Calculated properties

FeCoNi (space group P4/mmm); MEAM (force field); elastic constant C44: 89.57 GPa; Poisson's ratio (Hill average): 0.333; longitudinal speed of sound in a polycrystal: 5.897 km/s; transverse speed of sound in a polycrystal: 2.949 km/s; elastic Debye temperature: 438.5 K; vs expt.: FeCoNi (alloy, Fm-3m): Poisson's ratio 0.34 (isotropic average from single-crystal sound velocities)
rhombohedral BaO3Sb (space group R-3); SevenNet-0 (machine-learned potential); elastic constant C44: 54.32 GPa; highest zone-centre vibration of the computed cell: 417.3 cm⁻¹; Poisson's ratio (Hill average): 0.329; longitudinal speed of sound in a polycrystal: 5.470 km/s; transverse speed of sound in a polycrystal: 2.763 km/s; elastic Debye temperature: 368.2 K
RbAgC2 (space group P4/mmm); PBEsol; elastic constant C44: 1.88 GPa; Poisson's ratio (Hill average): 0.294
tetragonal LaPdSi (space group I41md); PET-OMAD-S (machine-learned potential); elastic constant C44: 21.81 GPa; Poisson's ratio (Hill average): 0.405; longitudinal speed of sound in a polycrystal: 4.155 km/s; transverse speed of sound in a polycrystal: 1.661 km/s; elastic Debye temperature: 201.2 K
Ti3Mo2Pt (space group P4/mmm); PET-OMat-S (machine-learned potential); elastic constant C44: 19.01 GPa; Poisson's ratio (Hill average): 0.418; longitudinal speed of sound in a polycrystal: 4.813 km/s; transverse speed of sound in a polycrystal: 1.803 km/s; elastic Debye temperature: 242.8 K
hexagonal Al5PdY3 (space group P-62m); MACE-MPA-0 (machine-learned potential); elastic constant C44: 72.60 GPa; Poisson's ratio (Hill average): 0.232; longitudinal speed of sound in a polycrystal: 5.882 km/s; transverse speed of sound in a polycrystal: 3.475 km/s; elastic Debye temperature: 416.2 K
tetragonal AcNaPb2S4 (space group I-4m2); SevenNet-l3i5 (machine-learned potential); elastic constant C44: 18.26 GPa; Poisson's ratio (Hill average): 0.272; longitudinal speed of sound in a polycrystal: 3.691 km/s; transverse speed of sound in a polycrystal: 2.065 km/s; elastic Debye temperature: 228.2 K
tetragonal ordered Ta1.5Nb0.5Mn (space group P4/mmm); SevenNet-l3i5 (machine-learned potential); elastic constant C44: 11.22 GPa; Poisson's ratio (Hill average): 0.450; longitudinal speed of sound in a polycrystal: 4.272 km/s; transverse speed of sound in a polycrystal: 1.287 km/s; elastic Debye temperature: 173.8 K
tetragonal O4PbZr (space group I41md); MACE-MPA-0+D3(BJ) (machine-learned potential); elastic constant C44: 60.89 GPa; Poisson's ratio (Hill average): 0.327; longitudinal speed of sound in a polycrystal: 5.719 km/s; transverse speed of sound in a polycrystal: 2.902 km/s; elastic Debye temperature: 403.2 K
rhombohedral Al2GaNi4Y (space group R-3m); SevenNet-l3i5 (machine-learned potential); elastic constant C44: 39.45 GPa; Poisson's ratio (Hill average): 0.367; longitudinal speed of sound in a polycrystal: 5.253 km/s; transverse speed of sound in a polycrystal: 2.409 km/s; elastic Debye temperature: 331.5 K
rhombohedral In2P2Sr (space group R-3m); PET-OMAD-S (machine-learned potential); elastic constant C44: 38.19 GPa; Poisson's ratio (Hill average): 0.224; longitudinal speed of sound in a polycrystal: 4.571 km/s; transverse speed of sound in a polycrystal: 2.727 km/s; elastic Debye temperature: 304.4 K
tetragonal BiCsSr (space group P4/nmm); MACE-MPA-0+D3(BJ) (machine-learned potential); elastic constant C44: 5.13 GPa; Poisson's ratio (Hill average): 0.313; longitudinal speed of sound in a polycrystal: 2.214 km/s; transverse speed of sound in a polycrystal: 1.156 km/s; elastic Debye temperature: 106.8 K
rhombohedral GeNiSr2 (space group R3m); MACE-MPA-0 (machine-learned potential); elastic constant C44: 6.35 GPa; Poisson's ratio (Hill average): 0.309
tetragonal CoNi4 (space group I4/m); MACE-MPA-0 (machine-learned potential); elastic constant C44: 143.1 GPa; Poisson's ratio (Hill average): 0.292; longitudinal speed of sound in a polycrystal: 6.364 km/s; transverse speed of sound in a polycrystal: 3.450 km/s; elastic Debye temperature: 516.1 K
trigonal P2TiW (space group P-3m1); SevenNet-l3i5 (machine-learned potential); elastic constant C44: 145.1 GPa; Poisson's ratio (Hill average): 0.292; longitudinal speed of sound in a polycrystal: 5.724 km/s; transverse speed of sound in a polycrystal: 3.102 km/s; elastic Debye temperature: 421.3 K
tetragonal AuTi2 (space group I4/mmm); EAM (force field) (remark: doubtful: it relaxed to a cell whose proportions differ from the given one's by over 8%); elastic constant C44: 43.18 GPa; Poisson's ratio (Hill average): 0.387; longitudinal speed of sound in a polycrystal: 4.023 km/s; transverse speed of sound in a polycrystal: 1.730 km/s; elastic Debye temperature: 222.1 K